{"formula": "tetragonal CrSeBr", "sg": "P42/mmc", "xc": "hybrid DFT (HSE06)", "theoretical min. direct gap [eV]": 0.85}
{"formula": "trigonal Ba2H3I", "sg": "P-3m1", "xc": "DFT (r2SCAN)", "orientation-averaged dn/dp [10⁻³ per GPa]": 21.03, "largest stress-optical coefficient [per TPa]": 17.89, "maximum acousto-optic figure of merit M2 for longitudinal waves [10⁻¹⁵ s³/kg]": 19.9}
{"formula": "rhombohedral Tl2NiMnO6", "sg": "R-3", "xc": "r2SCAN+U", "closest approach in energy of the top valence band to the next lower band around the VBM [eV]": 0.00, "smallest principal effective mass of holes [mₑ]": 1.36, "largest principal effective mass of holes [mₑ]": 1.43, "energy separation between the highest and second-highest valence bands at the VBM k-point [eV]": 0.31}
{"formula": "Ti2CoCu", "sg": "P4/mmm", "xc": "DFT (r2SCAN)", "maximum atomic magnetic moment μ_max [μB]": 1.54, "magnetic polarization J [T]": 0.01, "unsigned degree of spin polarisation at EF [%]": 34, "magnetic energy difference ΔE = E_other − EFM (lowest-energy other order) [meV per magnetic atom]": 37}
{"formula": "tetragonal SrPtSe2", "sg": "P4/mbm", "xc": "hybrid DFT (HSE06)", "theoretical bandgap energy [eV]": 1.32}
{"formula": "Ca3PN", "sg": "R-3c", "xc": "G₀W₀@r2SCAN", "smallest vertical quasi-particle gap at the G₀W₀ level with an r²SCAN reference [eV]": 2.28, "offset of the smallest direct gap above the band gap in G0W0 starting from r2SCAN [eV]": 0.00}
{"formula": "NaSb(CO3)2", "sg": "R-3", "xc": "DFT (r2SCAN)", "net magnetic moment μ [μ_B/atom]": 0.00}
{"formula": "monoclinic BaBiO3", "sg": "C2/m", "xc": "hybrid DFT (HSE06)", "theoretical bandgap energy [eV]": 0.93}
{"formula": "tetragonal Ba2In3Ga5", "sg": "P-4m2", "xc": "DFT (r2SCAN)", "cell volume per atom [Å^3/atom]": 25.1}
{"formula": "hexagonal BaSrTi2O6", "sg": "P63/mmc", "xc": "r2SCAN+rVV10", "cell volume per atom [Å^3/atom]": 13.0}
{"formula": "triclinic NaLi2CoF6", "sg": "P1", "xc": "r2SCAN+U", "cell volume per atom [Å^3/atom]": 10.6}
{"formula": "orthorhombic LiTlC4", "sg": "Immm", "xc": "r2SCAN+rVV10, for the best-conducting or the mean polarisation", "lowest plasmon energy (best-conducting or mean polarization) [eV]": 7.56}
{"formula": "Tc4CoAl2Ge", "sg": "P4/mmm", "xc": "DFT (r2SCAN)", "remark": "the magnetic order is undecided", "maximum atomic magnetic moment μ_max [μB]": 0.67, "magnetic polarization J [T]": 0.00, "unsigned degree of spin polarisation at EF [%]": 0.0, "magnetic energy difference ΔE = E_other − EFM (lowest-energy other order) [meV per magnetic atom]": -1.3}
{"formula": "rhombohedral Ni2Po2Br", "sg": "R-3m", "xc": "DFT (r2SCAN)", "theoretical density [g/cm^3]": 8.95, "energy above the convex hull of competing phases [meV atom⁻¹]": 91, "cohesive energy per atom [eV per atom]": 3.16, "D(EF) [per eV per atom]": 0.41}
{"formula": "tetragonal ZnBr2O4", "sg": "I-42d", "xc": "hybrid DFT (HSE06)", "theoretical min. direct gap [eV]": 3.54}
{"formula": "Sr2HfSnO6", "sg": "P21/c", "xc": "DFT (r2SCAN)", "r2SCAN electronic dielectric constant": 4.00}
{"formula": "AlTaO4", "sg": "I41md", "case": "temperature: 300", "xc": "Boltzmann equation in r2SCAN", "orientationally averaged κ_lat at room temperature from r2SCAN [W/m·K]": 10.9, "κ_lat along the lowest-conductivity axis (T = 300 K, BTE, r²SCAN) [W/m·K]": 10.29, "ratio of maximum to minimum directional lattice thermal conductivity at room temperature from the Boltzmann transport equation with the r2SCAN functional": 1.09, "average relative linewidth ⟨Γ/ω⟩ at room temperature from the r2SCAN phonon Boltzmann equation [%]": 1.9, "relative coherence contribution to the lattice thermal conductivity at room temperature (BTE, r2SCAN) [%]": 4, "observed": "AlTaO4 (C2/m): thermal conductivity 3.9 W/(m K) (polycrystal, 94.5% dense, 298 K, laser flash with DSC heat capacity)"}
{"formula": "tetragonal Al2TeSe4", "sg": "I4/m", "xc": "DFT (r2SCAN)", "electronic part of the relative permittivity (εel)": 7.99}
{"formula": "rhombohedral NaHS", "sg": "R3m", "xc": "rev-vdW-DF2", "cell volume per atom [Å^3/atom]": 16.9}
{"formula": "Cs2HgO2", "sg": "I4/mmm", "xc": "DFT (r2SCAN)", "theoretical density [g/cm^3]": 5.82, "energy above the convex hull of competing phases [meV atom⁻¹]": -241, "cohesive energy per atom [eV per atom]": 2.65}
{"formula": "KOCN", "sg": "R-3m", "case": "gap: HSE06, wavelength: 532, thickness: 500", "xc": "an independent-particle absorption spectrum (r2SCAN, shifted to HSE06's gap)", "theoretical absorption onset relative to the band gap [eV]": 0.93, "n at 532 nm": 1.50, "birefringence value (Δn) at λ = 532 nm": 0.346}
{"formula": "orthorhombic Lu2Pt", "sg": "Pnma", "xc": "r2SCAN, from the optical spectrum", "plasma frequency of the Drude term [eV]": 2.48}
{"formula": "β-SnS", "sg": "Cmcm", "xc": "HSE06+D3", "theoretical min. direct gap [eV]": 0.96, "theoretical density [g/cm^3]": 5.54, "energy above the convex hull of competing phases [meV atom⁻¹]": 17, "observed": "SnS (Pnma): density 5.08 g/cm³ (288 to 298 K); SnS (orthorhombic, Pnma): smallest direct gap 1.3 eV (bulk)"}
{"formula": "PdBr2", "sg": "Pnnm", "xc": "r2SCAN+rVV10", "energy above the convex hull of competing phases [meV atom⁻¹]": 30}
{"formula": "rhombohedral MgCN2", "sg": "R3m", "xc": "DFT (r2SCAN)", "remark": "without LO-TO splitting", "maximum zone-center phonon frequency (no LO-TO splitting) [1/cm]": 2241}
{"formula": "tetragonal AlGe3Si6", "sg": "I-4m2", "xc": "DFT-PBEsol", "PBEsol (∂P/∂T)_V at room temperature [MPa/K]": 0.63}
{"formula": "beta-TeO2", "sg": "Pbca", "case": "temperature: 300, bands: hse06, carriers: holes, doping: 19", "xc": "AMSET (r2SCAN's bands fitted to HSE06's, with spin-orbit coupling)", "μh (AMSET, 300 K) [cm²/Vs]": 12, "second-best-axis μp at room temperature computed with AMSET [cm²/Vs]": 14, "relative contribution of polar optical phonons to hole scattering in the pure crystal at room temperature [%]": 97, "polar optical phonon scattering rate of holes in the pure crystal at room temperature [per ps]": 114.4, "hole mobility at p = 10¹⁹ cm⁻³ and 300 K (AMSET) [cm²/Vs]": 14, "σ (p = 10¹⁹ cm⁻³, 300 K, AMSET) [S/cm]": 22}
{"formula": "triclinic HgVO3", "sg": "P-1", "xc": "derived from perturbation theory for the dielectric response (r2SCAN)", "greatest of the three principal refractive indices": 2.65, "largest principal value of Z*(V) [e]": 6.12}
{"formula": "trigonal CaZn2As2", "sg": "P-3m1", "xc": "G₀W₀@r2SCAN", "smallest vertical quasi-particle gap at the G₀W₀ level with an r²SCAN reference [eV]": 1.45, "offset of the smallest direct gap above the band gap in G0W0 starting from r2SCAN [eV]": 0.00}
{"formula": "monoclinic Ga2SiO5", "sg": "P21/m", "xc": "DFT (r2SCAN)", "ΔHf [eV per atom]": -2.41}
{"formula": "monoclinic CaInSbTe3", "sg": "C2/m", "xc": "rev-vdW-DF2", "theoretical density [g/cm^3]": 5.64, "energy above the convex hull of competing phases [meV atom⁻¹]": 27, "D(EF) [per eV per atom]": 0.00}
{"formula": "rhombohedral AgTi3S6", "sg": "R-3", "xc": "r2SCAN+rVV10, from the optical spectrum", "plasma frequency of the Drude term [eV]": 2.31}